{"compound": "rhombohedral zinc aluminum selenide", "space_group": "R3̄m", "method": "DD-r²SCANH", "calculated band gap [eV]": 2.34, "experiment": "ZnAl2Se4 (I-4): band gap = 3.52 eV (13 K, optical energy gap)"}
{"compound": "hexagonal Sc₂Hf₃Fe", "space_group": "P6₃/mmc", "method": "PBEsol", "density [g/cm³]": 9.352, "mean distance to the nearest neighbour [Å]": 2.663, "lattice constant a [Å]": 6.001, "lattice constant c [Å]": 7.757, "mean distance from the Hf site to its 6 nearest neighbours [Å]": 2.849}
{"compound": "tetragonal tungsten trioxide", "space_group": "P4/ncc", "system": "-0.75% axial strain in the [001] direction", "method": "PET-OMAD-S (machine-learned potential)", "energy relative to the unstrained cell [meV/atom]": 0.464, "uniaxial stress, positive in tension [GPa]": -1.475}
{"compound": "orthorhombic copper zinc silicon sulfide", "space_group": "Pmn2₁", "system": "-0.75% axial strain in the [001] direction", "method": "MACE-MPA-0 (machine-learned potential)", "energy relative to the unstrained cell [meV/atom]": 0.394, "uniaxial stress, positive in tension [GPa]": -0.913}
{"compound": "rhombohedral Mg₂In₃MnS₈", "space_group": "R3̄m", "method": "MGGAC", "calculated band gap [eV]": 0.00}
{"compound": "rhombohedral Ag₃Ru₄", "space_group": "R3̄m", "system": "+1% (0001) biaxial strain", "method": "TM", "calculated band gap [eV]": 0.00}
{"compound": "hexagonal molybdenum diselenide", "space_group": "P6̄m2", "system": "P = 1 GPa", "method": "GFN1-xTB (tight binding)", "remark": "doubtful: it relaxed to a cell whose proportions differ from the given one's by over 8%", "hole mass (harmonic mean over directions) [m_e]": 1.901, "experiment": "MoSe2 (phase not stated): hole mass = 0.75 m_e (monolayer, spin-resolved, heavier of two spin-split valence bands)"}
{"compound": "InGaS3", "space_group": "P61", "method": "HSE06", "calculated smallest direct gap [eV]": 3.249, "experiment": "band gap = 2.73 eV (imaging spectroscopic ellipsometry)"}
{"compound": "tetragonal Ta₄AlGe", "space_group": "I422", "method": "rev-vdW-DF2", "remark": "doubtful: it includes the strain energy of another functional's geometry", "formation energy [eV/atom]": -0.22}
{"compound": "A15 Ti₃Ir", "system": "+1% axial strain in the [001] direction", "method": "LDA", "density of states within about 0.2 eV of the Fermi level [states/eV per atom]": 1.350, "energy relative to the unstrained cell [meV/atom]": 0.230, "uniaxial stress, positive in tension [GPa]": 0.647}
{"compound": "hexagonal Mg₃S₂Te", "space_group": "P6₃mc", "method": "LDA", "remark": "doubtful: it includes the strain energy of another functional's geometry", "formation energy [eV/atom]": -1.24}
{"compound": "HfPdSb", "space_group": "P-62m", "method": "PBEsol", "volume [Å³/atom]": 19.0}
{"compound": "GaAl2S3", "space_group": "C2/m", "method": "r²SCANh", "calculated smallest direct gap [eV]": 3.090}
{"compound": "NaNbI5Cl", "space_group": "P1", "method": "M05-2X", "calculated smallest direct gap [eV]": 3.695}
{"compound": "tetragonal ordered GaAs₀.₂Sb₀.₈", "space_group": "I4̄", "system": "-0.75% (110) biaxial strain", "method": "PBEsol", "energy relative to the unstrained cell [meV/atom]": 1.132, "mean in-plane stress, positive in tension [GPa]": -0.807}
{"compound": "RbFeO6I", "space_group": "P312", "system": "at 10 GPa", "method": "HSE06", "density [g/cm³]": 4.996, "mean distance to the nearest neighbour [Å]": 1.941, "shortest distance from Fe to its first shell of neighbours [Å]": 1.852, "longest distance from Fe to its first shell of neighbours [Å]": 1.852, "change in volume [%]": -13.12}